First-principles data

Formula, Space group, Case, measured, Method, Remark, Mean atomic volume [A^3/atom]
ordered Mg₀.₅Zn₀.₅Se₀.₇₅S₀.₂₅, "C2, No. 5", -, -, GGA-PBEsol, -, 23.3
thallium vanadium oxide Tl₃VO₄, "Imm2, No. 44", uniaxial strain ε = -1.5% along [100], -, r²SCAN, -, 19.6
ordered ZrHf₀.₇₅Ti₀.₂₅Ge, "I4̄2m, No. 121", -, -, r²SCAN+SOC, -, 19.5
sodium lithium arsenide NaLi₂As, "R3m, No. 160", -, -, SG4, -, 20.6
H₄ZnO₂Br₂, "C2/m, No. 12", -, H4ZnO2Br2 (Immm): volume = 15.95 Å³/atom (diffraction), GGA-PBEsol, -, 15.0
Sb₃AsO₄F₄, "P1, No. 1", -, -, SevenNet-l3i5+D3(BJ) (machine-learned potential), doubtful: it relaxed to a cell whose proportions differ from the given one's by over 8%, 16.9
RbK3Ag4Se4, I4mm, -, -, HSE06, -, 27.1
BiSCl, "P3m1, No. 156", -, BiSCl (Pnma): volume = 25.33 Å³/atom (diffraction), rVV10, -, 28.4
ordered MgGa₁.₅Al₀.₅O₄, "R3m, No. 160", -0.75% equibiaxial strain in (0001), -, GGA-PBEsol, -, 10.0
AlTlPAs, "R3m, No. 160", -, -, SevenNet-l3i5 (machine-learned potential), -, 26.0
YPdCu₄ intermetallic, "R3m, No. 160", -, -, GGA-PBEsol, -, 14.6
ordered Cd₀.₈Zn₀.₂S, "I4̄m2, No. 119", -, -, GGA-PBEsol, -, 23.5
CaZnPb, P63mc, at 0.5 GPa, -, HSE06, -, 24.9
GeSiC, "P3̄m1, No. 164", -, -, r²SCAN, -, 14.8
Mg₃Zr₂ intermetallic, "R3̄m, No. 166", -, -, GGA-PBEsol, -, 22.6
MgAgScTe3, Cm, -, -, HSE06, -, 34.2
Zn2STe, P3m1, -, -, r²SCAN, -, 23.9
ordered CuIn₀.₅Ga₀.₅SeTe, "C2, No. 5", -, -, r²SCAN, -, 25.9
3C-SiC, -, -, volume = 10.35 Å³/atom (diffraction), Vashishta (force field), -, 10.3
CuPdZnGa, F-43m, -, -, MACE-MPA-0 (machine-learned potential), -, 14.1
silver mercury iodide Ag₂HgI₄, "P4̄2m, No. 111", -, volume = 36.41 Å³/atom (diffraction), r²SCAN, -, 38.4
Au2In3Sb, P-4m2, -, -, r²SCAN, -, 24.5
orthorhombic SnS, "Pnma, No. 62", -3% equibiaxial strain in (001), unstrained SnS (Pnma): volume = 24.19 Å³/atom (diffraction), SCAN+rVV10, -, 24.3
TiAgAl₂ intermetallic, "Fm3̄m, No. 225", -, -, EAM (force field), -, 18.1